Computed values

Ag3AuLa2 in Pmm2, No. 25 / PET-OMat-S (machine-learned potential) (remark: without LO-TO splitting) / highest-frequency Γ mode without LO–TO splitting: 156 cm^-1
SiS (silicon(II) sulfide) in Cmc2_1, No. 36 / r²SCAN+D3(BJ) (remark: without LO-TO splitting) / highest-frequency Γ mode without LO–TO splitting: 600 cm^-1
ordered Ga0.625In0.375N in P3m1, No. 156 / r²SCAN (remark: without LO-TO splitting) / highest-frequency Γ mode without LO–TO splitting: 725 cm^-1
PtRu in P4/mmm, No. 123, shear strain of +3.6% between the [100] and [001] directions / optB88-vdW (remark: without LO-TO splitting) / highest-frequency Γ mode without LO–TO splitting: 207 cm^-1
RhLuH6 in R-3m, No. 166, in the LaRhH6 lattice / HSE06 (remark: without LO-TO splitting) / highest-frequency Γ mode without LO–TO splitting: 2018 cm^-1
CoRu7 in Fm-3m / SOGGA (remark: without LO-TO splitting) / highest-frequency Γ mode without LO–TO splitting: 229 cm^-1
GaCu2Mg in P4/mmm, No. 123, shear strain of +2.4% between the [100] and [001] directions / HISS (remark: without LO-TO splitting) / highest-frequency Γ mode without LO–TO splitting: 297 cm^-1
Rh4As4Te3S in Cm, on the lattice of Rh4As4Se3S / r²SCAN (remark: without LO-TO splitting) / highest-frequency Γ mode without LO–TO splitting: 355 cm^-1
ordered Ga0.6Al0.4As0.2Sb0.8 in Imm2, No. 44, -1.5% [010] uniaxial strain / PBEsol (remark: without LO-TO splitting) / highest-frequency Γ mode without LO–TO splitting: 343 cm^-1
BeTe (beryllium telluride) in P4_2/mnm, No. 136 / PBEsol (remark: without LO-TO splitting) / highest-frequency Γ mode without LO–TO splitting: 512 cm^-1; vs experiment: BeTe (F-43m): highest zone-centre phonon 461 cm⁻¹ (film, Raman scattering)
VSe in P63/mmc, -1% uniaxial strain along [0001] / HSE06 (remark: not the ground state; without LO-TO splitting) / highest-frequency Γ mode without LO–TO splitting: 268 cm^-1
GaLiSSe in I2_12_12_1, No. 24 / r²SCAN (remark: without LO-TO splitting) / highest-frequency Γ mode without LO–TO splitting: 361 cm^-1
AgK2OI in P4/mmm, No. 123 / r²SCAN (remark: without LO-TO splitting) / highest-frequency Γ mode without LO–TO splitting: 548 cm^-1
In4P3N in Cm / GFN1-xTB (tight binding) (remark: without LO-TO splitting) / highest-frequency Γ mode without LO–TO splitting: 385 cm^-1
ZrWS2Se2 in P3m1, No. 156 / rVV10 (remark: without LO-TO splitting) / highest-frequency Γ mode without LO–TO splitting: 365 cm^-1
C6H4ClNO2 in P1, at 4 GPa / HSE06+D3(BJ) (remark: without LO-TO splitting) / highest-frequency Γ mode without LO–TO splitting: 3276 cm^-1
TlAgSe2 in R-3m, No. 166, (11-20) biaxial strain, ε = -1.2% / PBEsol (remark: without LO-TO splitting) / highest-frequency Γ mode without LO–TO splitting: 147 cm^-1
WZrN2 in P-6, No. 174 / PET-MAD-S 1.6 (machine-learned potential) (remark: without LO-TO splitting) / highest-frequency Γ mode without LO–TO splitting: 705 cm^-1
Pd2Ti in I4/mmm, No. 139 / PBEsol (remark: without LO-TO splitting) / highest-frequency Γ mode without LO–TO splitting: 214 cm^-1
AuPd2V in P4/mmm, No. 123, -0.75% [100] uniaxial strain / PBEsol (remark: without LO-TO splitting) / highest-frequency Γ mode without LO–TO splitting: 283 cm^-1
PbSWO6 in P3, No. 143 / r²SCAN (remark: without LO-TO splitting) / highest-frequency Γ mode without LO–TO splitting: 1005 cm^-1
InZr2 in I4/mmm, No. 139 / r²SCAN (remark: without LO-TO splitting) / highest-frequency Γ mode without LO–TO splitting: 173 cm^-1
SnCdAg2Se2Te2 in Fmm2, No. 42 / r²SCAN (remark: without LO-TO splitting) / highest-frequency Γ mode without LO–TO splitting: 206 cm^-1
In2Al2AsSb3 in P-4m2 / r²SCAN (remark: without LO-TO splitting) / highest-frequency Γ mode without LO–TO splitting: 332 cm^-1
HgHf5 in P4/mmm, No. 123 / PBEsol (remark: without LO-TO splitting) / highest-frequency Γ mode without LO–TO splitting: 140 cm^-1
TiZn2Sn in P4/mmm / LDA (remark: without LO-TO splitting) / highest-frequency Γ mode without LO–TO splitting: 285 cm^-1
hcp metallic silver, +2% (11-20) biaxial strain, out-of-plane dimension fixed / LDA (remark: without LO-TO splitting) / highest-frequency Γ mode without LO–TO splitting: 173 cm^-1
rock-salt ScN in Fm-3m, +1.5% uniaxial strain along [111] / PET-MAD-S 1.6 (machine-learned potential) (remark: without LO-TO splitting) / highest-frequency Γ mode without LO–TO splitting: 354 cm^-1; vs experiment: ScN (Fm-3m): highest zone-centre phonon 340.7 cm⁻¹ (film, spectroscopic ellipsometry)
CsSnFBr2 in P21/m / HSE06 (remark: without LO-TO splitting) / highest-frequency Γ mode without LO–TO splitting: 449 cm^-1
Ti3ZrHf2N6 in C2/m, No. 12, 12 GPa / PBEsol (remark: without LO-TO splitting) / highest-frequency Γ mode without LO–TO splitting: 595 cm^-1
SnSH2 in Cm, No. 8 / r²SCAN+rVV10 (remark: doubtful: it relaxed to a cell whose proportions differ from the given one's by over 8%; without LO-TO splitting) / highest-frequency Γ mode without LO–TO splitting: 4370 cm^-1
Al3PtLa2CaGe2 in Amm2, No. 38 / PET-OMat-S (machine-learned potential) (remark: without LO-TO splitting) / highest-frequency Γ mode without LO–TO splitting: 298 cm^-1